Calculated properties

| formula | symmetry | system | measured | method | remark | result |
|---|---|---|---|---|---|---|
| US2O9 | P-1, no. 2 | nitrogen at the oxygen position (site 2 of 9), 2.78% N substitution | - | HSE | doubtful | computed maximum gap around the Fermi energy 2.845 eV |
| Pb3S2Se | Immm | (001) surface, 12.7 Å film | - | r²SCAN | - | ionisation energy 4.61 eV |
| KCsSeF6 | P312, no. 149 | neutral interstitial potassium, vs. pure elements, 27 atoms/cell | - | MS-PBEl | doubtful: it includes the strain energy of another functional's geometry | defect formation enthalpy ΔHf 0.00 eV |
| ordered AlP0.2Sb0.6As0.2 | Cm, no. 8 | - | - | GGA-PBEsol | - | volume per atom 26.0 Å3/atom |
| Ni4Pt4Co5 | I4/m, no. 87 | - | - | EAM (force field) | - | bulk elastic modulus 199 GPa |
| Ga7PAs6 | R3m, no. 160 | - | - | r²SCAN | - | computed maximum gap around the Fermi energy 1.084 eV; computed HOMO-LUMO gap 1.084 eV |
| AgRbF2 | R-3m, no. 166 | - | - | GGA-PBEsol | - | bulk elastic modulus 18 GPa |
| CsO | Cmce, no. 64 | - | CsO (Immm): volume 26.11 Å³/atom (diffraction) | HSE | - | volume per atom 26.5 Å3/atom |